Computed values

formula; symmetry; system; theory; remark; result; experimental value
Hf2TaSe3Te3; P3m1, #156; ε_biax = -3% in the (0001) plane; rVV10; -; calculated band gap 0.00 eV; -
wurtz-stannite Ag2CdSiS4; -; -; PET-OMAD-S (machine-learned potential); without LO-TO splitting; highest zone-center phonon 512 cm⁻¹; -
PSe2S3F; P1, #1; -; evGW0@r²SCAN; -; calculated smallest direct gap 2.628 eV; -
MnWV4; F-43m, #216; -; PBEsol; -; magnetic moment 0.28 μB per atom; -
Ca3AsF3; P21/m; -; r2SCAN; -; "density 2.797 g/cm³; mean distance to the nearest neighbour 2.311 Å; lattice constant a 7.443 Å; lattice constant b 4.219 Å; lattice constant c 9.773 Å; β of the conventional cell 102.6 °"; -
Ca4OS3; Pmn21, #31; -; PET-MAD-S 1.6 (machine-learned potential); -; volume 25.2 Å³ per atom; -
InGa2BSb3P; Cm, #8; +2% (010) biaxial strain, out-of-plane dimension fixed; r2SCAN; -; "mean distance to the nearest neighbour 2.396 Å; shortest distance from In to its first shell of neighbours 2.581 Å; longest distance from In to its first shell of neighbours 2.778 Å"; -
half-Heusler LiAlSn; F-43m; -; PET-OMAD-S (machine-learned potential); -; formation energy -0.19 eV per atom; -
EuC2; I4/mmm, #139; -; PET-OMat-S (machine-learned potential); without LO-TO splitting; highest zone-center phonon 1749 cm⁻¹; EuC2 (C2/c): highest zone-centre phonon = 1837 cm⁻¹ (powder, Raman)
AgCuAl2; Cm, #8; -; PBEsol; -; "density 6.348 g/cm³; mean distance to the nearest neighbour 2.628 Å; lattice constant a 9.038 Å; lattice constant b 2.900 Å; lattice constant c 4.558 Å; β of the conventional cell 99.18 °"; -
MgSc2O4; Fd-3m; -; OFR2; -; formation energy -3.38 eV per atom; -
Mo3Ni; Pm-3n; -; EAM (force field); without LO-TO splitting; highest zone-center phonon 357 cm⁻¹; -
BaCdO2; Pnma, #62; -; PBEsol; doubtful; static dielectric constant 19.0; -
Ca3BeN2O; P4/mmm, #123; lattice fixed to that of Sr3BeN2O; r2SCAN; without LO-TO splitting; highest zone-center phonon 1085 cm⁻¹; -
Ca2Au2PSb; P3m1; at 1 GPa; SevenNet-l3i5 (machine-learned potential); without LO-TO splitting; highest zone-center phonon 187 cm⁻¹; -
Mn2Bi; P4/nmm, #129; -; PBEsol; "not the ground state; doubtful: two programs disagree under PBEsol"; magnetic moment 1.66 μB per atom; -
YbRu2P2; I4/mmm, #139; -; r2SCAN; -; formation energy -1.09 eV per atom; -
Y3Sc2InN6; Cmmm, #65; -; r2SCAN; -; calculated band gap 0.85 eV; -
Cu2Al2SeSTe2; C2, #5; -; r2SCAN; -; formation energy -0.60 eV per atom; -
BaZnO2; Cmcm, #63; ε_biax = +2% in the (010) plane; PET-OMAD-S+D3(BJ) (machine-learned potential); -; "energy relative to the unstrained cell 6.011 meV/atom; mean in-plane stress, positive in tension 3.120 GPa"; -
MnHg3Se4; P-42m, #111; -; r2SCAN; -; magnetic moment 0.00 μB per atom; -
SrO2; Cmcm, #63; -; PBEsol; -; lowest optical phonon at the zone centre (negative if imaginary) 105.1 cm⁻¹; -
Rb3K3Hg3Te2Se; Imm2, #44; at 4 GPa; r²SCAN+SOC; -; calculated smallest direct gap 1.967 eV; -
TaNb3S8; C2/m, #12; -; HSE06+D3(BJ); -; lowest optical phonon at the zone centre (negative if imaginary) 105.8 cm⁻¹; -